Calculated properties

orthorhombic YF3 (Pnma) by revPBE+D3 -> volume 12.8 Å^3/atom; vs observed: volume 11.96 Å³/atom (diffraction)